SnGe₄ (space group R3m), +1.6% axial strain along [0001] at fixed cross-section | revTPSS | D(E) averaged from about 0.2 eV below to about 0.2 eV above E_F 0.055 states/eV per atom
BaCaMgTe₃ (space group Cmcm), -1.5% equibiaxial strain in (100) | PET-OMat-S (machine-learned potential) | volume per atom 35 A^3/atom
AgSnF₆ (space group P1̄) | GGA-PBEsol (remark: doubtful: two programs disagree under PBEsol) | volume per atom 15 A^3/atom; vs experimental value: volume 14.73 Å³/atom (diffraction)
Zr₃S₃SeTe₂ (space group P31m) | LDA | formation energy -1.4 eV/atom